- manganese nickel gallium nitride (Mn2NiGaN) (P4/mmm): LDA magnetic moment 0.59 μB/atom
- TaNb3O8 (C2/m), -1% uniaxial strain along [100]: revPBE density of states within about 0.4 eV of the Fermi level 0.473 states/eV per atom
- Hf4ZrSe10 (P-3m1): HSE06@PBE theoretical smallest direct gap 2.033 eV
- intermetallic Nb2CrFe (P4/mmm): SevenNet-0 (machine-learned potential) (remark: without LO-TO splitting) highest zone-center phonon 254 cm-1
- GeSe, sheet, +1.5% biaxial strain in its plane: PBEsol energy relative to the unstrained cell 3.237 meV/atom, mean in-plane stress, positive in tension 0.960 N/m
- chromium titanium hafnium nitride (CrTi2HfN4) (Pmmm), (001)-plane biaxial strain: -1%: PBE density of states within about 0.2 eV of the Fermi level 0.382 states/eV per atom, spin polarisation near the Fermi level -4.94 %, largest spin moment on one atom 1.923 μB
- intermetallic CoPdNi2 (C2/m), uniaxial [100] strain of +1%: PBE density of states within about 0.2 eV of the Fermi level 1.266 states/eV per atom, mean Fermi velocity 2.535 10⁵ m/s, spin polarisation near the Fermi level -76.13 %, largest spin moment on one atom 1.838 μB, energy relative to the unstrained cell 0.843 meV/atom, uniaxial stress, positive in tension 2.473 GPa
- titanium oxide (Ti4O5) (I4/m), 3 GPa: PBE change in volume -1.399 %
- tungstenite (tungsten disulphide) (P6_3/mmc): MS2 theoretical smallest direct gap 1.855 eV [expt.: smallest direct gap 1.97 eV (spectroscopic ellipsometry)]
- B2 ZrCu, uniaxial ε_[110] = +1.6%, ε⊥ = 0: PBEsol mean distance to the nearest neighbour 2.792 Å, shortest distance from Zr to its first shell of neighbours 2.792 Å, longest distance from Zr to its first shell of neighbours 2.822 Å
- platinum titanium silicide (Pt4TiSi3) (Pm): PBEsol density of states within about 0.2 eV of the Fermi level 0.357 states/eV per atom
- GeSn2C2 (Imm2), 0.5 GPa: rev-vdW-DF2 volume 17.4 Å³/atom
- gold aluminum bromide (AuAlBr4) (R-3m): PBE+D3(BJ) volume 25.1 Å³/atom
- palladium nickel silicide (PdNi3Si4) (Pm), (001)-plane biaxial strain: -1.5%: PET-OMat-S (machine-learned potential) volume 12.7 Å³/atom
- PdN6H12O4 (C2/m): rev-vdW-DF2 volume 8.7 Å³/atom
- Al2Ga2PSb3 (P-4m2): PBE hole mass (harmonic mean over directions) 0.103 m_e
- TiGeSi2N4O2 (P1), +2% uniaxial strain along [010], other dimensions held: PET-OMAD-S (machine-learned potential) energy relative to the unstrained cell 3.099 meV/atom, uniaxial stress, positive in tension 3.770 GPa
- intermetallic LuYCu6 (R-3m): MACE-MPA-0 (machine-learned potential) elastic constant C44 29.26 GPa, Poisson's ratio (Hill average) 0.339, longitudinal speed of sound in a polycrystal 3.857 km/s, transverse speed of sound in a polycrystal 1.902 km/s, elastic Debye temperature 247.4 K
- diamond (carbon): LDA volume 5.5 Å³/atom [expt.: volume 5.67 Å³/atom (313 K, diffraction)]
- tungsten monocarbide (R3m): rev-vdW-DF2 density 15.53 g/cm³, mean distance to the nearest neighbour 2.188 Å, lattice constant a 2.955 Å, lattice constant c 16.61 Å, mean distance from the W site to its 3 nearest neighbours 2.187 Å [expt.: WC (hexagonal, P-6m2): density 15.77 g/cm³ (X-ray density)]
- intermetallic NiAg9Al2 (P-3m1), 2.5 GPa: rev-vdW-DF2 theoretical band gap 0.00 eV
- VSiO4 (I4_1md): PBEsol (remark: doubtful) hole mass (harmonic mean over directions) 6.742 m_e, largest spin moment on one atom 0.761 μB
- intermetallic Ag3CuPd2Sn2 (Amm2): PET-OMat-S (machine-learned potential) (remark: without LO-TO splitting) highest zone-center phonon 169 cm-1
- H2MnO2, 2D form: PBEsol (remark: without LO-TO splitting) highest zone-center phonon 3731 cm-1